{"formula": "cubic Ba4NaB3N6", "sg": "Im-3m, No. 229", "xc": "rVV10", "volume [A^3/atom]": 18.0, "experimental value": "volume = 17.72 Å³/atom (diffraction)"}
{"formula": "Sn2Pt2S2Te5Se", "sg": "Cm", "xc": "DFT-r2SCAN", "remark": "doubtful: it relaxed to a cell whose proportions differ from the given one's by over 8%", "electronic DOS in a window of about ±0.4 eV centered on the Fermi energy [states/eV per atom]": 0.214, "modulus of rigidity (Hill average) [GPa]": 16.39, "Young's modulus (Voigt–Reuss–Hill average) [GPa]": 40.76, "ν_VRH": 0.243, "vL (polycrystal) [km s⁻¹]": 2.612, "isotropic aggregate VS [km s⁻¹]": 1.521}
{"formula": "trigonal Ru-Al compound RuAl5", "sg": "P-3m1, No. 164", "xc": "DFT-PBEsol", "room-temperature resistivity [μΩ cm]": 6.0}
{"formula": "NiAs-type niobium monosulfide", "case": "-1.5% biaxial strain in the (10-10) plane", "xc": "vdW-DF3-opt1", "electronic DOS in a window of about ±0.2 eV centered on the Fermi energy [states/eV per atom]": 0.633, "mean carrier speed at the Fermi energy [10⁵ m/s]": 5.319, "ΔE vs. the undeformed cell [meV per atom]": 5.940, "mean in-plane normal stress in the tension-positive convention [GPa]": -4.556}
{"formula": "triclinic MoLuO4Cl", "sg": "P-1, No. 2", "case": "+1% biaxial strain in the (001) plane", "xc": "optPBE-vdW", "calculated energy band gap [eV]": 2.78}
{"formula": "orthorhombic barium manganese nickel arsenide BaMnNiAs2", "sg": "F222, No. 22", "xc": "DFT-r2SCAN", "remark": "doubtful", "electronic DOS in a window of about ±0.4 eV centered on the Fermi energy [states/eV per atom]": 0.483, "spin polarization near EF [%]": 67.78, "highest spin moment of any atom [μ_B]": 3.689}
{"formula": "monoclinic scandium chromium nitride Sc2CrN3", "sg": "C2/m, No. 12", "xc": "PBEsol+DMFT", "calculated energy band gap [eV]": 0.40}
{"formula": "monoclinic SnCsH2Br", "sg": "Cm, No. 8", "xc": "SOGGA", "directional harmonic mean hole mass ⟨1/mh*⟩⁻¹ [mₑ]": 0.643}
{"formula": "Ba2AuCuAs2", "sg": "Amm2", "xc": "DFT-r2SCAN", "electronic DOS in a window of about ±0.4 eV centered on the Fermi energy [states/eV per atom]": 0.141}
{"formula": "hexagonal Ba2Zn2SiSn", "sg": "P-6m2, No. 187", "xc": "DFT-r2SCAN", "electronic DOS in a window of about ±0.2 eV centered on the Fermi energy [states/eV per atom]": 0.242}
{"formula": "cubic Hf-Ir-Sn compound HfIrSn", "sg": "F-43m, No. 216", "xc": "SCAN", "electronic DOS in a window of about ±0.2 eV centered on the Fermi energy [states/eV per atom]": 1.216, "mean carrier speed at the Fermi energy [10⁵ m/s]": 2.830}
{"formula": "inverse perovskite SnSr3O", "xc": "DFT (LDA)", "volume [A^3/atom]": 25.5}